First-principles data

mBJ gives Cs2Hg3I8 [Cm, monoclinic] (on the r2SCAN+rVV10 structure) a calculated minimum direct energy gap of 2.47 eV. LDA gives CaTa4O11 [P6_322, hexagonal] a calculated minimum direct energy gap of 3.68 eV. As measured, it has a band gap of 4.5 eV (optical transmission). RPBE predicts that CuHg(SeO3)2 [P2_1/c, monoclinic] (remark: it relaxed far from the starting structure) has a calculated minimum direct energy gap of 1.04 eV. B3LYP gives wurtzite cadmium monosulfide a calculated minimum direct energy gap of 2.28 eV. As measured, it has a band gap of 2.42 eV (wurtzite, at Γ). G0W0 from r2SCAN gives LBO (LBO) [Pna2_1, orthorhombic] (on the r2SCAN structure) a calculated minimum direct energy gap of 9.96 eV. In the lab, it shows a band gap of 7.78 eV (298 K, direct). evGW0 predicts that BaLa2In2S7 [Pbam] (on the r2SCAN structure) has a calculated minimum direct energy gap of 2.79 eV. r2SCAN+U+rVV10 predicts that CsMnBr3 (caesium manganese bromide) [P6_3/mmc, hexagonal] has a calculated minimum direct energy gap of 4.05 eV. HSE06+D3 gives sursassite Mn2Al3Si3O11(OH)3 (remark: D3 may have made this false) a calculated minimum direct energy gap of 5.21 eV. r2SCANh predicts that antifluorite rubidium(I) oxide [Fm-3m, cubic] has a calculated minimum direct energy gap of 3.21 eV. r2SCAN gives CsTmZnTe3 [Cmcm, orthorhombic] (remark: 4f levels left out) a calculated minimum direct energy gap of 1.78 eV. PBE predicts that cotunnite-type PbBr2 [Pnma] has a calculated minimum direct energy gap of 2.90 eV. Experimentally, it has an optical gap of 3.97 eV (8 K, polarized reflectance). r2SCAN0 gives Tl2BiP2S7 [C2/c, monoclinic] (on the r2SCAN+rVV10 structure) a calculated minimum direct energy gap of 3.73 eV. G0W0 from r2SCAN, plus r2SCAN's shift by spin-orbit coupling predicts that M'-yttrium orthotantalate [P2/c, monoclinic] (on the r2SCAN structure) has a calculated minimum direct energy gap of 6.71 eV. In experiments on YTaO4 (C2/c), the optical gap is 5.0 eV (single crystal, absorption edge from Tauc plots of polarized transmittance). an optimally tuned hybrid with spin-orbit coupling gives SrHI3O9 [P21/c] (on the r2SCAN structure) a calculated minimum direct energy gap of 5.53 eV. MS2 predicts that YAB (yttrium aluminium borate) has a calculated minimum direct energy gap of 5.99 eV. Experimentally, it has an optical gap of 7.5 eV (ultraviolet transmission cutoff). mTASK gives zinc-blende beryllium telluride (on the r2SCAN structure) a calculated minimum direct energy gap of 5.06 eV. In the lab, BeTe (F-43m) shows a smallest direct gap of 4.1 eV (zinc blende, 300 K, optical reflection). optB88-vdW predicts that SrB4O7 [Pmn21] has a calculated minimum direct energy gap of 7.67 eV. r2SCAN predicts that marcasite-type osmium diantimonide has a calculated minimum direct energy gap of 0.95 eV. TASK gives rhombohedral antimony(III) iodide (on the r2SCAN+rVV10 structure) a calculated minimum direct energy gap of 2.73 eV. Measurements on SbI3 (R-3) find a band gap of 2.2 eV. r2SCANh predicts that calcium magnesium orthosilicate olivine has a calculated minimum direct energy gap of 6.37 eV. HSE06 gives Zn2Te3O8 [C2/c] a calculated minimum direct energy gap of 4.83 eV. HSE06 gives cubic rubidium hexabromostannate(IV) a calculated minimum direct energy gap of 2.56 eV. LAK gives rock-salt rubidium bromide [Fm-3m, cubic] a calculated minimum direct energy gap of 4.79 eV. Experiment gives it a band gap of 7.7 eV (single crystal). HSE06 with spin-orbit coupling gives huanzalaite (magnesium wolframate) (on the r2SCAN structure) a calculated minimum direct energy gap of 4.93 eV. In experiments on it, the band gap is 4.06 eV (wolframite, monoclinic). B3LYP gives Cs2Hg6S7 [P42nm] a calculated minimum direct energy gap of 1.56 eV. Experimentally, it has a band gap of 1.63 eV (single crystal, direct, undoped). BLYP predicts that MoI2 (molybdenum(II) iodide) [Cmce, orthorhombic] (remark: it relaxed far from the starting structure) has a calculated minimum direct energy gap of 1.48 eV. DD-r2SCANH with spin-orbit coupling predicts that cubic perovskite caesium calcium chloride (on the r2SCAN+rVV10 structure) has a calculated minimum direct energy gap of 9.00 eV. G0W0 from r2SCAN gives tetragonal CsPb2Br5 [I4/mcm, tetragonal] (on the r2SCAN+rVV10 structure) a calculated minimum direct energy gap of 5.05 eV. PBE0 gives Mg7Si4O14(OH)2 [C2] a calculated minimum direct energy gap of 7.18 eV. r2SCANh predicts that 3C-carborundum [F-43m, cubic] has a calculated minimum direct energy gap of 5.74 eV. In the lab, it shows a smallest direct gap of 6.0 eV (3C, 298 K). HSE06 predicts that K3Ta2AsS11 [Cc, monoclinic] has a calculated minimum direct energy gap of 2.90 eV. Experimentally, it has an optical gap of 2.21 eV (powder, electronic absorption spectroscopy). LC-ωPBE predicts that Na2In2GeSe6 [Cc, monoclinic] (on the r2SCAN+rVV10 structure) has a calculated minimum direct energy gap of 7.07 eV. Experimentally, it has an optical gap of 2.47 eV (at an unstated temperature).